Computed values

In the lab, Cu2SnS3 (Cc) shows a volume of 20.06 Å³/atom (293 K, diffraction). Within MACE-MPA-0+D3(BJ) (machine-learned potential), orthorhombic Cu2SnS3 (dicopper tin trisulfide) [No. 36] is found to have a volume of 19.4 Å³/atom. Zn3HgSe4 [Cm] was studied in Stillinger-Weber (force field), where its volume equals 24.0 Å³/atom. Within PET-OMat-S (machine-learned potential), Ca3Pd2Au [Cmmm] is found to have a volume of 22.9 Å³/atom. Sr2BaCd3Pb2Te8 [C2/m] was studied in SevenNet-l3i5 (machine-learned potential), where its volume equals 34.7 Å³/atom. Within PET-MAD-S 1.6 (machine-learned potential), trigonal Ga3ZnY2 [No. 156] is found to have a volume of 20.2 Å³/atom. Within PBEsol, orthorhombic TlGeI3 [No. 62] is found to have a volume of 34.8 Å³/atom. Experiment gives AgF2 (Pbca) a volume of 13.80 Å³/atom (diffraction). Within r2SCAN+SOC, tetragonal AgF2 (silver difluoride) [No. 140] is found to have a volume of 13.8 Å³/atom. Within HSE06, rhombohedral LuYO3 [No. 148] is found to have a volume of 14.1 Å³/atom. Within EAM (force field), orthorhombic Cu4Pt2Co [No. 71] is found to have a volume of 12.0 Å³/atom. monoclinic Ga2Ag2GeO6 [No. 12] was studied in WC, where its volume equals 12.8 Å³/atom. tetragonal SnPt4Sc5 [No. 123] was studied in PET-OMat-S (machine-learned potential), where its volume equals 19.1 Å³/atom. Within r2SCAN, YbSb2O4Cl [P4/mmm] is found to have a volume of 15.2 Å³/atom. Within PBEsol, orthorhombic Ru6Ti5As [No. 71] is found to have a volume of 14.0 Å³/atom. Experimentally, Ti3Al (P63/mmc) has a volume of 16.72 Å³/atom (300 K, diffraction). hexagonal Ti3Al (trititanium aluminide) [No. 194] was studied in PET-MAD-S 1.6 (machine-learned potential), where its volume equals 16.7 Å³/atom. Within r2SCAN, orthorhombic Cu3Hg4Pt [No. 47] is found to have a volume of 16.6 Å³/atom. Within HISS, tetragonal AlInTi2 [No. 123] is found to have a volume of 17.3 Å³/atom.